Task: estimate the evGW0@r²SCAN result for a (110)-oriented surface of Bi1 In2 P1 [I-42d] (6.7 Å film).
Answer: calculated direct gap E_g,dir 1.455 eV

Q: What does HISS give for As1 Cd1 Cs1 [P4/nmm]?
A: The calculated direct gap E_g,dir is 1.104 eV and the hole conductivity effective mass (directional harmonic mean) is 0.449 m0.

Measurements on bulk Cu1 F1 S1 Sr1 (P4/nmm) find a band gap of 3.1 eV.
Q: What does PBEsol give for a (100)-oriented surface of Cu1 F1 S1 Sr1 [P4/nmm] (17.5 Å film)?
A: The calculated direct gap E_g,dir is 1.599 eV.

Task: estimate the LDA result for a (100)-oriented surface of Al3 As2 P1 [C2] (11.9 Å film).
Answer: calculated direct gap E_g,dir 1.024 eV

Q: What does r²SCAN+SOC give for a (100)-oriented surface of H1 K1 Pd1 [Cmcm] (5.4 Å film)?
A: The calculated direct gap E_g,dir is 1.145 eV.

Q: What does BLYP give for Cd1 Ge2 O6 Sn1 [C2/c]?
A: The calculated direct gap E_g,dir is 1.424 eV.

Q: What does HISS give for the (110) surface of Al2SiTe [I-42d] (18.9 Å film)?
A: The calculated direct gap E_g,dir is 1.613 eV.

Task: estimate the r2SCAN result for Bi1 In1 Mg1 [F-43m] (remark: doubtful: the gap is so narrow that the bands may be crossed or inverted).
Answer: calculated direct gap E_g,dir 0.032 eV

Q: What does GW (G0W0@HSE06) give for a two-dimensional (2D) nanosheet of Cl1 Sb1 Se1 [P63mc] (1 layer)?
A: The calculated direct gap E_g,dir is 3.271 eV.

Q: What does PBEsol give for the (11-20) surface of MgCd3S3Se [P3m1] (8.3 Å film)?
A: The calculated direct gap E_g,dir is 1.991 eV.

Q: What does HSE06 give for a (010)-oriented surface of S1 Se1 Zr1 [Pnma] (7.7 Å film)?
A: The calculated direct gap E_g,dir is 1.789 eV.

Task: estimate the HSE06 result for a (110)-oriented surface of ordered Mg0.5Cd0.5S0.5Se0.5 [P4/mmm] (16.3 Å film).
Answer: calculated direct gap E_g,dir 1.615 eV

Task: estimate the HSE06+D3 result for ordered Hf0.75Ti0.25Se2 [P2/m].
Answer: calculated direct gap E_g,dir 0.871 eV

Q: What does HSE06 give for a (11-20)-oriented surface of Ba1 I1 O6 Rh1 [P312] (7.9 Å film)?
A: The calculated direct gap E_g,dir is 2.343 eV.

Task: estimate the HSE12 result for Cu2 O4 Si1 Zn1 [C2/m].
Answer: calculated direct gap E_g,dir 3.571 eV

Q: What does GW (G0W0@PBE) give for AgMnO4 (silver permanganate) [P21/c]?
A: The calculated direct gap E_g,dir is 1.698 eV.